Simulation summary

| crystal | space group | case | functional | result | experiment |
|---|---|---|---|---|---|
| CuCoRu2W4 | #38 | -1% uniaxial deformation along [001] | r2SCAN meta-GGA | lattice constant a 2.757 angstrom; unit-cell parameter b 5.413 angstrom; lattice constant c 15.09 angstrom; crystallographic density Dx 15.64 g/cm3; average distance from each atom to its closest neighbor 2.674 angstrom; minimum first-shell coordination distance d_min of Ru 2.674 angstrom | - |
| BaAl2ZrO6 | R32 | - | r2SCAN meta-GGA | lattice constant a 5.344 angstrom; lattice constant c 13.14 angstrom; crystallographic density Dx 5.804 g/cm3; average distance from each atom to its closest neighbor 1.995 angstrom | - |
| CuAu-type InCuS2 | - | (001) in-plane biaxial strain of +1.6% | HSE06 hybrid DFT | lattice constant a 4.007 angstrom; lattice constant c 5.407 angstrom; crystallographic density Dx 4.638 g/cm3; average distance from each atom to its closest neighbor 2.385 angstrom; minimum first-shell coordination distance d_min of S 2.352 angstrom; d_max from S to its first coordination shell 2.486 angstrom | unstrained InCuS2 (chalcopyrite, I-42d): density = 4.75 g/cm³; unstrained InCuS2 (P-4m2): a = 3.932, c = 5.498 Å (single crystal, single-crystal X-ray diffraction) |
| C34H20F4O2 | #2 | under an applied pressure of 4.5 GPa | r²SCAN+D3(BJ) | lattice constant a 5.803 angstrom; unit-cell parameter b 8.705 angstrom; lattice constant c 11.03 angstrom; crystallographic density Dx 1.816 g/cm3; average distance from each atom to its closest neighbor 1.172 angstrom; minimum first-shell coordination distance d_min of C 1.074 angstrom | C34H20F4O2 (P-1): a = 6.081, b = 9.267 Å (single crystal, 93.1 K, single-crystal X-ray diffraction, on the paper's own axes) |
| NpLi3S4 | #69 | - | DFT (PBEsol) | lattice constant a 7.412 angstrom; unit-cell parameter b 10.23 angstrom; lattice constant c 15.06 angstrom; crystallographic density Dx 4.491 g/cm3; average distance from each atom to its closest neighbor 2.538 angstrom | - |
| ordered Cd0.4Zn0.6Te | #119 | - | r2SCAN meta-GGA | lattice constant a 4.434 angstrom; lattice constant c 31.66 angstrom; crystallographic density Dx 5.651 g/cm3; average distance from each atom to its closest neighbor 2.694 angstrom | - |
| Fe5RuPd4 | Cmmm | -2% biaxial strain in the (100) plane | DFT (PBEsol) | lattice constant a 3.848 angstrom; unit-cell parameter b 18.39 angstrom; lattice constant c 3.594 angstrom; crystallographic density Dx 10.52 g/cm3; average distance from each atom to its closest neighbor 2.557 angstrom; minimum first-shell coordination distance d_min of Fe 2.523 angstrom | - |
| Rb2TeAt6 | #87 | - | HSE06 hybrid DFT | lattice constant a 8.309 angstrom; lattice constant c 12.63 angstrom; crystallographic density Dx 5.935 g/cm3; average distance from each atom to its closest neighbor 3.239 angstrom | - |
| C5H5FIN | #11 | under an applied pressure of 4.5 GPa | HSE06+D3 | lattice constant a 6.499 angstrom; unit-cell parameter b 5.602 angstrom; lattice constant c 7.794 angstrom; crystallographic density Dx 2.681 g/cm3; average distance from each atom to its closest neighbor 1.204 angstrom; minimum first-shell coordination distance d_min of C 1.075 angstrom | - |
| Ti3B2O | C2/m | - | r2SCAN meta-GGA | lattice constant a 5.393 angstrom; unit-cell parameter b 9.358 angstrom; lattice constant c 5.433 angstrom; crystallographic density Dx 4.653 g/cm3; average distance from each atom to its closest neighbor 2.197 angstrom; cell angle beta (conventional cell) 109.4 ° | - |
| Ru2Sr3O7 | #139 | (001) in-plane biaxial strain of -2.4% | r2SCAN meta-GGA | lattice constant a 3.850 angstrom; lattice constant c 20.69 angstrom; crystallographic density Dx 6.248 g/cm3; average distance from each atom to its closest neighbor 2.107 angstrom; minimum first-shell coordination distance d_min of O 1.925 angstrom; d_max from O to its first coordination shell 2.024 angstrom | unstrained Ru2Sr3O7 (body-centred tetragonal, n=2 Ruddlesden-Popper, I4/mmm): a = 3.89, c = 20.732 Å (single crystal) |
| Ca9Te2SeC9 | #189 | - | r2SCAN meta-GGA | lattice constant a 7.179 angstrom; lattice constant c 9.461 angstrom; crystallographic density Dx 3.158 g/cm3; average distance from each atom to its closest neighbor 2.141 angstrom | - |